DFT results

With r²SCAN, we obtain for SrNiCu2Ga4 (R-3m) an a of 4.117 Å, a c lattice constant of 28.03 Å, a ρ$_{calc}$ of 6.688 g/cm3, a mean nearest-neighbour distance of 2.593 Å and a minimum interatomic distance of 2.499 Å.

With r2SCAN+SOC, we obtain for a (110) slab of intermetallic HfPd$_2$Ag (P4/mmm, no. 123) (d$_{slab}$ = 7.2 Å) an E$_{surf}$ of 1.48 J/m2.

With SOGGA11, we obtain for an In$_{\mathrm{Mo}}$ center (site 2 of 2) in zirconium molybdenum sulfide (ZrMo$_3$S$_8$) (P$\bar{6}$m2, no. 187) (1 out of 9) a N(E) within ~0.4 eV of E$_F$ of 0.251 states/eV per atom.

Calculations on a (110) slab of ordered Mg$_{2.5}$Zn$_{0.5}$Ga$_2$ (P4/mmm, no. 123) (d$_{slab}$ = 4.7 Å) with GGA-PBEsol yield an E$_{surf}$ of 0.73 J/m2.

Calculations on a Sr$_{\mathrm{Ba}}$ center in barium silver bismuth arsenide (BaAg$_2$BiAs) (P4/nmm, no. 129) (1 out of 8) with HSE yield a N(E) within ~0.4 eV of E$_F$ of 0.207 states/eV per atom.

Calculations on an As substitutional on S (site 3 of 3) in hexagonal Ag1 La3 S7 Sn1 (#173) (1 in 28) with GGA-PBEsol yield a net spin magnetisation per cell of 1 μB and a largest atomic spin magnetic moment of 0.301 μB.

With GGA-PBEsol, we obtain for the (10-10) surface of Ti2Ge (P63/mmc) (11.6 Å film) an E$_{surf}$ of 2.29 J/m2.

With HSE, we obtain for vanadium on the zirconium site (site 2 of 3) in ordered Hf$_{0.625}$Zr$_{0.375}$C (P3m1, no. 156) (1 out of 9) a N(E) within ~0.4 eV of E$_F$ of 0.199 states/eV per atom.

With r2SCAN+rVV10, we obtain for yttrium rhodium aluminum germanide (Y$_2$RhAl$_4$Ge$_2$) (I4/mmm, no. 139) a ΔH$_f$ of -0.84 eV per atom.

Experimentally, NaGaO2 (Pna21) has a volume of 13.12 Å³/atom (diffraction). With DFT-LDA, we obtain for sodium gallate (I$\bar{4}$2d, no. 122) (remark: doubtful: it relaxed to a cell whose proportions differ from the given one's by over 8%) an atomic volume of 12.4 Å3/atom.

With GGA-PBEsol, we obtain for intermetallic RhPtPd$_6$ (P4/mmm, no. 123) a N(E) within ~0.4 eV of E$_F$ of 1.646 states/eV per atom.

With WC, we obtain for the (001) surface of Ca2BN2F (Pnma) (5.0 Å film) (remark: doubtful: it includes the strain energy of another functional's geometry) an E$_{surf}$ of 1.33 J/m2.

With r2SCAN+D3(BJ), we obtain for a neutral V interstitial in PtV2Se6 (C2/m) (27-atom cell) a maximum host-atom displacement of 0.143 Å.

Calculations on a Sb$_{\mathrm{Pb}}$ center in laurionite-type HPbOI (Sb doping level: 12.5%) with RS-DDH yield a calculated E$_{gap}$ (HOMO-LUMO) of 1.893 eV, a net spin magnetisation per cell of 1 μB and a largest atomic spin magnetic moment of 0.178 μB.

With DFT-LDA, we obtain for a Cl$_{\mathrm{S}}$ center (site 10 of 10) in tantalum sulfide (Ta$_3$S$_5$) (P1, no. 1) (Cl doping level: 10%) (remark: doubtful) a net spin magnetisation per cell of 0.000 μB and a largest atomic spin magnetic moment of 0.000 μB.

Calculations on the (001) surface of Ta2Mn (I4/mmm) (4.8 Å film) with HSE yield a work function φ of 3.89 eV.

With HISS, we obtain for calcium disulfide (Immm, no. 71) a calculated E$_g$ of 1.78 eV.

Measurements on undoped KTaO3 (perovskite, Pm-3m) find a band gap of 3.5 eV (approximate). With r²SCAN, we obtain for a Cs$_{\mathrm{K}}$ center in cubic potassium tantalate (1 out of 8) a calculated width of the largest electronic gap close to E$_F$ of 2.541 eV and a calculated E$_{gap}$ (HOMO-LUMO) of 2.541 eV.

With GGA-PBEsol, we obtain for a (010) slab of intermetallic Au$_3$CuGa$_2$ (Pmmn, no. 59) (d$_{slab}$ = 10.7 Å) an E$_{surf}$ of 0.99 J/m2.

Calculations on a neutral v$_{\mathrm{Sn}}$ center in magnesium copper tin telluride (MgCu$_2$SnTe$_4$) (P$\bar{4}$2m, no. 111) (32-atom host supercell, chemical potentials taken from the elemental phases) with HSE (remark: doubtful: it includes the strain energy of another functional's geometry) yield a ΔE$_f$ of 3.67 eV.

With MACE-MPA-0 (machine-learned potential), we obtain for barium strontium gold oxide (BaSr$_2$Au$_3$O$_6$) (C2/m, no. 12) a ΔH$_f$ of -1.54 eV per atom.

Calculations on a (100) slab of AgInGeO$_4$ (I$\bar{4}$, no. 82) (d$_{slab}$ = 10.8 Å) with DFT-LDA yield an electron affinity (EA) of 6.38 eV.

Calculations on CsAgTeCl6 (P312) with GGA-PBEsol yield a bulk modulus B$_0$ of 13 GPa.

With HSE, we obtain for a neutral v$_{\mathrm{Ba}}$ center in intermetallic BaMn$_2$Sn$_2$ (I4/mmm, no. 139) (25-atom host supercell, chemical potentials taken from the elemental phases) (remark: doubtful: it includes the strain energy of another functional's geometry) a ΔE$_f$ of 3.34 eV.